First-principles data

With r2SCAN, we obtain for the (114) surface of barium magnesium silicide Ba2Mg3Si4 (space group C2/m, #12) a surface energy of 0.75 J/m².

Calculations on alpha-Fe with r²SCAN+rVV10 yield a volume of 11.7 Å³ per atom. In experiments on it, the volume is 11.70 Å³/atom (8 K, diffraction).

With r2SCAN, we obtain for the thorium rhodium carbide ThRh3C (space group Pm-3m, #221) a net moment of 0.00 μB per atom.

With r²SCAN+rVV10, we obtain for Sr2Au2Sn (space group Immm) a net moment of 0.00 μB per atom.

With r2SCAN, we obtain for the strontium aluminum oxide Sr2Al2O5 (space group Pbca, #61) a free path beyond which half of the heat is carried at 300 K by the Boltzmann equation in r2SCAN of 52.1 nm and a share of the heat-carrying phonons' scattering that is by four-phonon collisions at 300 K by the Boltzmann equation in r2SCAN of 7.0 %.

With HSE06, we obtain for the silver mercury aluminum selenide AgHg2AlSe4 (space group I-42m, #121) a calculated band gap of 0.99 eV.

Calculations on the Fe-Au compound FeAu4 (space group I4/m, #87) with r2SCAN yield a largest atomic moment of 3.38 μB, a magnetisation of 0.00 T, a size of the spin polarisation at Fermi level of 0.00 % and a lead of parallel spins over the best other order of -22 meV per magnetic atom. In experiments on FeAu4 (alloy, Fm-3m), the saturation moment per atom is 0.52 μB (saturation magnetisation at 5 K).

Calculations on Pd5GeSb(312) surface (space group P4/mmm, #123) with r2SCAN yield a work function of 4.62 eV.